Calculated properties

We ran r²SCAN+U on CrSbF8 (C2/c) (remark: the magnetic order is undecided) and found that its net magnetic moment μ is 0.3 μ_B/atom.

We ran GGA-PBE on NaYCl4 (P2/c) and found that its net magnetic moment μ is 0.0 μ_B/atom.

We ran r²SCAN+U on triclinic NaTiSi2O6 and found that its net magnetic moment μ is 0.0 μ_B/atom.

When RhP2 (Pa-3) is calculated with GGA-PBE, the net magnetic moment μ is 0.0 μ_B/atom.

When Ce3CuZn2Al3 (P-62m) is calculated with GGA-PBE, the net magnetic moment μ is 0.0 μ_B/atom.

When Y3RuAl3Si2 (P-62m) is calculated with r²SCAN, the net magnetic moment μ is 0.0 μ_B/atom.

We ran r²SCAN+rVV10 on Pb3Bi2Te6 (R-3m) and found that its net magnetic moment μ is 0.0 μ_B/atom.

We ran BEEF-vdW on LiBaBr3 (P21) and found that its net magnetic moment μ is 0.0 μ_B/atom.

We ran GGA-PBEsol on PaPtTl (F-43m) and found that its net magnetic moment μ is 0.0 μ_B/atom.

When CuAu7 (Im-3m) is calculated with r²SCAN, the net magnetic moment μ is 0.0 μ_B/atom.

We ran r²SCAN on Sr2IrNbO6 (R32) and found that its net magnetic moment μ is 0.0 μ_B/atom.

We ran GGA-PBE on half-Heusler LiMgP (F-43m) and found that its net magnetic moment μ is 0.0 μ_B/atom.

We ran r²SCAN on TiFe2SiB (Cmcm) and found that its net magnetic moment μ is 0.8 μ_B/atom.

We ran r²SCAN+U on Ni3Fe2GeO8 (R-3m) and found that its net magnetic moment μ is 0.3 μ_B/atom.

When PdCl2 (C2/m) is calculated with rev-vdW-DF2, the net magnetic moment μ is 0.0 μ_B/atom.

We ran r²SCAN+rVV10 on Bi2ICl (C2/m) and found that its net magnetic moment μ is 0.0 μ_B/atom.

When CsPt2Hg2 (I4/mmm) is calculated with r²SCAN+rVV10, the net magnetic moment μ is 0.0 μ_B/atom.

When Ca3MgB16O28 (Pm) is calculated with r²SCAN, the net magnetic moment μ is 0.0 μ_B/atom.

We ran r²SCAN+rVV10 on NeHg2Cl4 (I-4) and found that its net magnetic moment μ is 0.0 μ_B/atom.

When LaRhZn (Pnma) is calculated with r²SCAN, the net magnetic moment μ is 0.0 μ_B/atom.

We ran r²SCAN on RbBaTa2S6 (P-3m1) and found that its net magnetic moment μ is 0.0 μ_B/atom.

When CsNbNF3 (C2/m) is calculated with r²SCAN, the net magnetic moment μ is 0.0 μ_B/atom.

We ran r²SCAN on ordered OsTe1.5Se0.5 (R-3) and found that its net magnetic moment μ is 0.0 μ_B/atom.

When GdSF (P4/nmm) is calculated with r²SCAN, the net magnetic moment μ is 0.0 μ_B/atom.

We ran r²SCAN on ZnTe (P6_422) and found that its net magnetic moment μ is 0.0 μ_B/atom.

We ran r²SCAN on Na2ZnH4 (I-42d) and found that its net magnetic moment μ is 0.0 μ_B/atom.

When AuIn2SnP3 (P3m1) is calculated with r²SCAN+rVV10, the net magnetic moment μ is 0.0 μ_B/atom.

We ran r²SCAN on Cr(SO4)(OH) (C2/c) and found that its net magnetic moment μ is 0.0 μ_B/atom.

When K2O2 (Cmce) is calculated with HSE, the net magnetic moment μ is 0.0 μ_B/atom.

When La2MnRhO6 (P2_1/c) is calculated with GGA-PBE, the net magnetic moment μ is 0.4 μ_B/atom. In the lab, LaRh0.5Mn0.5O3 (perovskite, partially B-site disordered, Pnma) shows a saturation moment per atom of 0.34 μB (film, 10 K, SQUID magnetometry).

We ran GGA-PBE on Ba3MgBi2 (P4/mmm) and found that its net magnetic moment μ is 0.0 μ_B/atom.

We ran r²SCAN+U on LiFeO3 (Fddd) and found that its net magnetic moment μ is 0.0 μ_B/atom.